Computed values

MgGa2GeN4 (space group I-42m), S substituting for N, 25% S by r2SCAN meta-GGA (remark: doubtful: the cells may differ in a second way, such as a distortion that only some of them made, so their differences needn't come from the stated change) => average bond length at the dopant site (4 nearest neighbors) 2.400 angstrom
RuRh2 (space group P-3m1), (11-20) surface, 5.3 Å film by r2SCAN meta-GGA (remark: doubtful) => near-Fermi-level density of states (DOS, window half-width ≈ 0.2 eV) 1.653 states/eV per atom
Pd5Sn (space group Cmmm), (010) surface, 11.4 Å film by HISS => workfunction 4.83 eV
BeAg2SiSe4 (space group I-4) by LAK => threshold energy for strong absorption (10 per micrometer) 3.073 eV, R(589 nm) 22.00 %, RI at 589 nm 2.767, extinction coefficient κ (λ = 589 nm) 0.005, RI at 193 nm 2.253, extinction coefficient κ (λ = 193 nm) 1.476
HfNiP (space group Pnma) by HSE06 hybrid DFT => near-Fermi-level density of states (DOS, window half-width ≈ 0.4 eV) 0.343 states/eV per atom
fcc Ir (space group Fm-3m) by DFT (PBEsol) => V/N 14.0 Å3/atom [experiment: volume = 14.15 Å³/atom (diffraction)]
ScPdNiGa (space group F-43m), neutral Ni_Pd center, 32-site supercell by HSE06 hybrid DFT => near-Fermi-level density of states (DOS, window half-width ≈ 0.4 eV) 0.432 states/eV per atom
CsLiBr2 (space group Immm) by DFT (PBEsol) => formation energy -1.79 eV/atom
UNCl (space group P4/nmm), (100) face, t_film = 3.8 Å by r2SCAN meta-GGA (remark: doubtful: it includes the strain energy of another functional's geometry) => specific surface energy 0.45 J/m²
KCuCl2 (space group R-3m), (10-10) face, t_film = 9.8 Å by HSE06 hybrid DFT => IP 5.35 eV
HfCuGe2 (space group P4/nmm), (100) face, t_film = 7.5 Å by r2SCAN meta-GGA => workfunction 4.46 eV
NbVMo2 (space group Fm-3m), neutral v_Nb center, 32-atom cell, μi = μi(pure element) by r2SCAN+SOC => formation energy 3.71 eV